First-principles data

As measured, unstrained LaCoAl4 (Pmma) has a volume of 18.40 Å³/atom (diffraction).
Q: What does PBEsol give for intermetallic LaCoAl4 in Pmma (-0.8% [001] uniaxial strain)?
A: The cell volume per atom is 17.6 Å³ per atom.

Task: estimate the MACE-MPA-0+D3(BJ) (machine-learned potential) result for InGa4P3As2 in R3m (+2% biaxial strain in the (10-10) plane, other dimensions held).
Answer: elastic strain energy 9.752 meV per atom and average in-plane normal stress (+ tensile, − compressive) 3.338 GPa

Q: What does PBE give for antiperovskite Cr3GaN?
A: The density of states within about 0.2 eV of the Fermi energy is 1.047 states/eV per atom.

In the lab, CrP (Pnma) shows a formation enthalpy of -106.7 kJ/mol (298 K).
Task: estimate the optB88-vdW result for CrP (chromium(III) phosphide) in P6_3/mmc (remark: doubtful: it includes the strain energy of another functional's geometry).
Answer: ΔEf -0.47 eV/atom

Q: What does PBEsol give for intermetallic Au10CdSn in C2 (-1.5% equibiaxial strain in (001))?
A: The d_max from Cd to its first coordination shell is 2.929 angstrom and the relative change in the (001) interplanar spacing is 2.363 %.

Q: What does PBEsol give for intermetallic Ta3Ag in P2/m?
A: The density of states within about 0.2 eV of the Fermi energy is 0.880 states/eV per atom and the mean magnitude of the group velocity on the Fermi surface is 3.695 10⁵ m/s.

Q: What does HSE06@PBE give for LuH3O3 in P6_3?
A: The computed minimum direct energy gap is 5.787 eV.

Q: What does PBE give for ordered Mg0.75Zn0.25O in Pm-3m?
A: The lattice parameter a is 4.273 angstrom, the mass per unit volume is 4.307 g/cm³ and the mean NN distance is 2.136 angstrom.

Task: estimate the r2SCAN result for zirconium tin oxide (Zr5Sn3O) in P6_3/mcm (+4.5% [0001]/[1-100] shear strain).
Answer: computed band-gap energy 0.00 eV

Q: What does r2SCAN give for potassium bismuth hafnium oxide (KBiHf2O6) in Pmm2 (+1.5% [010] uniaxial strain) (remark: doubtful)?
A: The electron effective mass is 1.19 m_0.

Task: estimate the PBE result for GaBNP in P3m1.
Answer: cell volume per atom 12.0 Å³ per atom

Experiment gives PbTiO3 (P4mm) a formation enthalpy of -1195 kJ/mol (298 K).
Task: estimate the PBEsol result for cubic lead(II) titanate.
Answer: ΔEf -2.37 eV/atom

Task: estimate the LDA result for CdZnSSe in Pmm2 (+2% biaxial strain in the (010) plane).
Answer: cell volume per atom 23.7 Å³ per atom

Q: What does GW (G0W0 from PBEsol) give for Ti2N2ClBr in Pmm2 (+1.5% biaxial strain in the (001) plane)?
A: The computed minimum direct energy gap is 1.543 eV.

Q: What does LAK give for lithium yttrium gold phosphide (LiYAuP2) in Pmmm (remark: doubtful: it includes the strain energy of another functional's geometry)?
A: The ΔEf is -0.70 eV/atom.

Q: What does GLLB-SC give for CuP2SbSe6 in P-31c ((11-20) biaxial strain, ε∥ = +1.6%, ε⊥ = 0)?
A: The electron effective mass is 0.23 m_0.